{"compound": "GaAl4N5", "space_group": "Imm2", "system": "uniaxial strain ∥ [100]: +1%, transverse dimensions constant", "method": "PET-OMAD-S (machine-learned potential)", "E_strained − E_unstrained [meV atom⁻¹]": 1.173, "σ_uniaxial (tensile > 0) [GPa]": 3.566}
{"compound": "cobalt disilicide", "space_group": "I4/mcm", "method": "TM", "electronic density of states near the Fermi level (within about 0.2 eV) [states/eV per atom]": 0.335}
{"compound": "CdB", "space_group": "R-3m", "system": "with the lattice vectors of MgB", "method": "GGA-PBEsol", "electrical resistivity at 300 K [micro-ohm cm]": 6.5}
{"compound": "BaSnN2", "space_group": "I-42d", "method": "PET-OMAD-S (machine-learned potential)", "formation energy per atom [eV/atom]": -0.38}
{"compound": "Nb2H", "space_group": "C222", "method": "HSE", "theoretical Eg [eV]": 0.00}
{"compound": "YPd2Cd", "space_group": "P63/mmc", "system": "at p = 9 GPa", "method": "r²SCAN", "cell parameter a [Å]": 4.480, "cell length c [Å]": 8.571, "crystallographic density Dx [g/cm³]": 9.233, "average nearest-neighbour interatomic distance [Å]": 2.746, "avg. NN distance at the Cd site (6 neighbors) [Å]": 2.695}
{"compound": "Mg3Hg2ZnS6", "space_group": "P3m1", "method": "MS0", "theoretical lowest direct band-gap energy E_dir [eV]": 0.988}
{"compound": "rubidium hexafluorotantalate", "space_group": "Fm-3m", "system": "+1% uniaxial strain parallel to [111]", "method": "G0W0+BSE", "Eb (lowest direct exciton) [eV]": 4.923, "excitation energy of the lowest-lying bright excitonic state [eV]": 7.188, "real part of the complex refractive index at 589 nm with excitonic effects": 1.324}
{"compound": "Al4P3As", "space_group": "Pmm2", "method": "r²SCAN", "crystallographic density Dx [g/cm³]": 2.712, "average nearest-neighbour interatomic distance [Å]": 2.382, "cell parameter a [Å]": 3.909, "b-axis length [Å]": 7.818, "cell length c [Å]": 5.525, "avg. NN distance at the Al site (4 neighbors) [Å]": 2.394}
{"compound": "Al4AsS3", "space_group": "I4/mmm", "system": "+3.6% uniaxial strain along [001]", "method": "TM", "average volume per atom [A^3/atom]": 17.2}
{"compound": "rhombohedral aluminium carbide", "system": "uniaxial strain ∥ [11-20]: +3%, transverse dimensions constant", "method": "HSE", "theoretical Eg [eV]": 1.83, "measured": "unstrained Al4C3 (R-3m): band gap 3.0 eV (approximate value)"}
{"compound": "CeOsSi3", "space_group": "I4mm", "method": "RPA@r²SCAN", "formation energy per atom [eV/atom]": -0.60}
{"compound": "Cr2WRh9", "space_group": "P-3m1", "method": "GGA-PBEsol", "elastic stiffness constant C13 [GPa]": 137.5, "elastic stiffness constant C33 [GPa]": 576.2, "elastic stiffness constant C44 [GPa]": 158.4, "maximum local spin moment [μB]": 1.971, "VRH Poisson's ratio": 0.241, "longitudinal acoustic velocity (polycrystalline average) [km/s]": 6.459}
{"compound": "barium hafnium sulfide", "space_group": "Cmmm", "method": "WC", "theoretical lowest direct band-gap energy E_dir [eV]": 0.815}
{"compound": "titanium mononitride", "space_group": "R3m", "method": "HSE", "electronic density of states near the Fermi level (within about 0.2 eV) [states/eV per atom]": 0.105}
{"compound": "rock-salt cadmium(II) oxide", "system": "uniaxial strain ∥ [001]: -2.4%, transverse dimensions constant", "method": "r²SCAN-L", "electronic density of states near the Fermi level (within about 0.2 eV) [states/eV per atom]": 0.124, "E_strained − E_unstrained [meV atom⁻¹]": 6.337, "σ_uniaxial (tensile > 0) [GPa]": -5.890}
{"compound": "Mg2EuAs2", "space_group": "P-3m1", "method": "PET-OMat-S (machine-learned potential)", "softest optical mode frequency at q = 0 (negative if unstable) [cm^-1]": 92.49}
{"compound": "TiMoRu3Ni3", "space_group": "P4mm", "method": "r²SCAN", "electronic density of states near the Fermi level (within about 0.2 eV) [states/eV per atom]": 0.714}
{"compound": "potassium azide", "space_group": "P4/mmm", "method": "GGA-PBEsol", "remark": "without LO-TO splitting", "highest optical phonon frequency at Γ [cm^-1]": 2179, "measured": "KN3 (I4/mcm): highest zone-centre phonon 2002 cm⁻¹ (infrared)"}
{"compound": "SrLaPt2As2", "space_group": "P-3m1", "method": "PET-OMat-S (machine-learned potential)", "bulk elastic modulus [GPa]": 83}
{"compound": "TiNb", "space_group": "Imma", "method": "HSE", "theoretical Eg [eV]": 0.00}
{"compound": "Pb5Si3", "space_group": "Amm2", "method": "N12", "electronic density of states near the Fermi level (within about 0.4 eV) [states/eV per atom]": 0.442}
{"compound": "Lu3Al", "space_group": "Pm-3m", "method": "mBEEF", "electronic density of states near the Fermi level (within about 0.2 eV) [states/eV per atom]": 0.805, "average Fermi velocity [10⁵ m/s]": 4.235}
{"compound": "LaMg2As2", "space_group": "C2/m", "method": "r²SCAN", "average volume per atom [A^3/atom]": 24.0}
{"compound": "CdY2Ag", "space_group": "P4/mmm", "system": "(001)-plane biaxial strain: -1.2%", "method": "HISS", "remark": "without LO-TO splitting", "highest optical phonon frequency at Γ [cm^-1]": 156}
{"compound": "chalcopyrite copper indium telluride", "system": "-1% uniaxial strain parallel to [100]", "method": "PET-OMAD-S (machine-learned potential)", "average volume per atom [A^3/atom]": 29.7, "measured": "unstrained CuInTe2 (I-42d): volume 29.33 Å³/atom (diffraction)"}
{"compound": "Nb3Au", "space_group": "Pm-3n", "system": "(110)-plane biaxial strain: +1%", "method": "r²SCAN+SOC", "electronic density of states near the Fermi level (within about 0.2 eV) [states/eV per atom]": 1.397, "E_strained − E_unstrained [meV atom⁻¹]": 2.894, "mean biaxial stress (tension positive) [GPa]": 2.637}
{"compound": "open-framework silicon (Si24)", "system": "-1.6% uniaxial strain parallel to [010]", "method": "r²SCAN", "remark": "without LO-TO splitting", "highest optical phonon frequency at Γ [cm^-1]": 548, "measured": "unstrained Si (diamond cubic, Fd-3m): highest zone-centre phonon 520 cm⁻¹ (single crystal, micro-Raman)"}
{"compound": "GaSBr", "space_group": "C2/m", "method": "HSE06+D3", "theoretical lowest direct band-gap energy E_dir [eV]": 3.524}
{"compound": "Na2HfWO6", "space_group": "R-3", "method": "MACE-MPA-0 (machine-learned potential)", "remark": "without LO-TO splitting", "highest optical phonon frequency at Γ [cm^-1]": 890}
{"compound": "Cd2AlBiO6", "space_group": "R3", "method": "r²SCAN0", "theoretical Eg [eV]": 2.91}
{"compound": "CaCdSi2N4", "space_group": "I-4", "system": "with the lattice vectors of CaZnSi2N4", "method": "r²SCAN", "softest optical mode frequency at q = 0 (negative if unstable) [cm^-1]": 156.3, "orientationally averaged electronic relative permittivity εr,∞": 4.954, "static refractive index n(0) averaged over directions": 2.226}